DFT results

crystal, symmetry, system, method, remark, result, lab value
tetragonal SiS2, I-42d, at 6 GPa, HSE06+BSE, -, refractive index at 589 nm with excitons 2.596, -
ordered Zr₀.₅Ti₀.₅Te₂, #10, "+2% strain along the [001] axis, no transverse cell relaxation", HSE06+D3(BJ), -, density of states within about 0.2 eV of the Fermi level 0.184 states/eV per atom, -
CdPb4Se5, I4/mmm, -1% biaxial strain in the (110) plane, HSE06, -, computed band gap 0.78 eV, -
chalcopyrite AgGaS2, I-42d, +1.6% biaxial strain in the (100) plane, PBEsol, -, volume 21.1 Å³/atom, unstrained AgGaS2 (I-42d): volume 21.15 Å³/atom (diffraction)
Ta₈Nb₃, #12, (001) in-plane biaxial strain of -1%, r²SCAN, -, volume 17.9 Å³/atom, -
C7H5N3O6, P-1, -, r2SCAN+D3(BJ), doubtful: the cell isn't fully relaxed, mean electron mass 3.90 m_e, -
VSnO₂, #166, -, BLYP, -, density of states within about 0.2 eV of the Fermi level 0.966 states/eV per atom; mean Fermi velocity 2.048 10⁵ m/s; spin polarisation near the Fermi level 90.19 %; largest spin moment on one atom 1.715 μB, -
Pd₇Si, #225, -, PBEsol, -, density of states within about 0.2 eV of the Fermi level 1.261 states/eV per atom, -
Ba₂AuSe₂Br, #166, -, r²SCAN, -, mean electron mass 0.60 m_e, -
BeHg₃S₄, #215, pressure: 2 GPa, HSE06, -, computed band gap 1.44 eV, -
V₂CrRh₉, #123, in the unit cell of V₂CrCo₉, HSE06, -, net moment 0.14 μB/atom, -
Fe₂Sb₃, #167, "(0001) in-plane biaxial strain of +1.5%, no out-of-plane cell relaxation", r2SCAN+rVV10, -, computed band gap 0.00 eV, -
FeIr₃, #139, -, HSE06, -, net moment 0.97 μB/atom, -
KFeF₆, #148, -, MS1, -, net moment 0.38 μB/atom, -
tetragonal barium molybdate(VI), -, -, HSE06, -, computed smallest direct gap 5.711 eV, band gap 4.43 eV (Urbach fit of absorption edge)
SrNbSb₂, #166, -, r²SCAN, -, density of states within about 0.2 eV of the Fermi level 0.671 states/eV per atom; mean Fermi velocity 3.162 10⁵ m/s, -
Zn3Hg2S4Se, I-4m2, -, r²SCAN, -, lattice constant a 3.961 Å; lattice constant c 28.78 Å; density 5.918 g/cm³; mean distance to the nearest neighbour 2.423 Å, -
Al2SnO5, Pnnm, -, SCAN, -, mean electron mass 0.39 m_e, -
Na₂AgAsS₄, #82, -, LDA, -, volume 21.5 Å³/atom, -
MoRh₄Cu, #97, -, LDA, -, reflectance at 589 nm 60.91 %; refractive index at 589 nm 3.703; extinction coefficient at 589 nm 3.972; refractive index at 193 nm 0.820; extinction coefficient at 193 nm 2.152, -
Y₃RhAgPdGa₃, #174, -1.5% [112̄0] uniaxial strain, HSE06, -, volume 19.9 Å³/atom, -
cyclohexasulfur (elemental sulfur), -, "(0001) in-plane biaxial strain of +2.25%, no out-of-plane cell relaxation", HSE06+D3, -, mean electron mass 1.34 m_e, -
C5FeSe5, C2/c, -, r²SCAN, -, mean electron mass 3.17 m_e, -
HfRu5Si4, P4/mmm, -, MACE-MPA-0 (machine-learned potential), without LO-TO splitting, top optical phonon 406 cm-1, -